Ga4NP2As (Pmm2) was studied in PET-MAD-S 1.6 (machine-learned potential), where its E_form equals -0.39 eV/atom. Nd2CN2O2 (P-3m1) was studied in PBEsol, where its V/N equals 14.9 A^3/atom. ZnGaF5 (Immm) was studied in GLLB-SC, where its electron effective mass m* equals 0.51 m_0. Within HSE06, PuSn3 (Pm-3m) (remark: not the ground state) is found to have a V/N of 25.3 A^3/atom. In experiments on it, the volume is 24.81 Å³/atom (diffraction). KSnAs (P63mc) (-1% biaxial strain in the (10-10) plane) was studied in HSE06@PBE, where its theoretical minimum direct band gap equals 0.691 eV. C18H12ClN3O3 (P-1) was studied in HSE06+D3, where its length of lattice vector a equals 5.741 angstrom, its length of lattice vector b equals 7.566 angstrom, its c lattice constant equals 17.99 angstrom, its D_calc equals 1.548 g/cm3 and its mean nearest-neighbor separation equals 1.195 angstrom. Measurements on C18H12ClN3O3 (P-1) find a = 5.882, b = 7.542, c = 18.054 Å (single crystal, 293 K, single-crystal X-ray diffraction, on the paper's own axes). Within PBEsol, Ta4FeP (P4/mcc) (under biaxial strain of -2.4% in the (001) plane) is found to have a DOS within ~0.4 eV of EF of 0.836 states/eV per atom, an elastic strain energy of 24.60 meV/atom and an average in-plane normal stress (+ tensile, − compressive) of -10.52 GPa. Hg2Zn5S5Se2 (R3m) (-0.8% biaxial strain in the (0001) plane) was studied in r²SCAN, where its hole effective mass mh* harmonically averaged over directions equals 0.429 m_0, its elastic strain energy equals 1.165 meV/atom and its average in-plane normal stress (+ tensile, − compressive) equals -0.986 GPa. Within rMS-RPBEl, ordered Sn0.75Si0.25 (I-42d) is found to have a DOS within ~0.2 eV of EF of 0.492 states/eV per atom. Mg4ZnCdSe6 (C2) was studied in HSE06, where its average nearest-neighbor distance at the 6-coordinate Se site equals 2.741 angstrom. Within r²SCAN, ordered Ge6.5Si0.5C (Cm) is found to have a minimum first-shell distance around Si of 2.343 angstrom and a longest Si–X distance (X = first-shell neighbor) of 2.416 angstrom. Within rev-vdW-DF2, PdSiS4 (P2/m) is found to have a V/N of 18.4 A^3/atom. Within r²SCAN, CaSiSe3 (Pm-3m) is found to have a V/N of 23.4 A^3/atom. Within rev-vdW-DF2, NbPtS2Te2 (P2/m) is found to have an E_form of -0.49 eV/atom. Within r²SCAN, Ca2SnO4 (Fddd) (fixed Sr2SnO4 cell) is found to have a median of the optical transition energies of 8.169 eV. Na2SnCl6 (Fm-3m) was studied in BLYP (remark: doubtful), where its hole effective mass mh* harmonically averaged over directions equals 1.608 m_0.